DFT results

With DFT (PBEsol), we obtain for triclinic ordered NaAl0.5Ga0.5S1.5Te0.5 (P1, No. 1) a low-frequency dielectric constant of 8.9.
Calculations on tetragonal ZnInAl (P4/nmm, No. 129) with PET-OMAD-S (machine-learned potential) yield a mean atomic volume of 19.0 A^3/atom.
Calculations on monoclinic ordered Zn0.5Cd0.5AlGaO4 (C2/m, No. 12) with MACE-MPA-0 (machine-learned potential) yield a heat of formation of -2.12 eV per atom.
With DFT (PBEsol), we obtain for trigonal Sn3Ge8Si (P3m1, No. 156) a wavenumber of the lowest-lying optical phonon at the Brillouin zone centre (negative if imaginary) of 31.62 cm-1.
With DFT (PBEsol), we obtain for hexagonal Ti6SnTe2 (P-62m, No. 189) a near-Fermi-level density of states (DOS, window half-width ≈ 0.2 eV) of 1.302 states/eV per atom, a near-EF spin polarization of 9.18 % and a maximum site-projected spin moment of 0.169 Bohr magnetons.
Calculations on Hf2PtAl3 (Cmmm) with TM yield a near-Fermi-level density of states (DOS, window half-width ≈ 0.2 eV) of 0.514 states/eV per atom.
With DFT-LDA, we obtain for cubic ordered LiMg0.5Zn0.5 (Fm-3m, No. 225) a mean atomic volume of 15.3 A^3/atom.
Calculations on TiAl3-type VPd3 with SevenNet-l3i5 (machine-learned potential) yield a mean atomic volume of 14.7 A^3/atom. In experiments on it, the volume is 14.34 Å³/atom (diffraction).
With BEEF-vdW, we obtain for trigonal SrMn2Cl6 (P-31m, No. 162) a heat of formation of -1.77 eV per atom.
Calculations on HfW2N (Cmmm) with HSE06 hybrid DFT yield a mean atomic volume of 14.6 A^3/atom.
Calculations on rhombohedral zinc silicon nitride (R3m, No. 160) with PET-MAD-S 1.6 (machine-learned potential) yield a heat of formation of -0.69 eV per atom.
With r2SCANh, we obtain for wurtzite ZnSe (P63mc) (+1.8% shear strain between [11-20] and [1-100]) a calculated lowest direct band-gap energy E_dir of 2.485 eV. Measurements on unstrained ZnSe (wurtzite, P63mc) find a band gap of 2.8 eV (300 K, direct).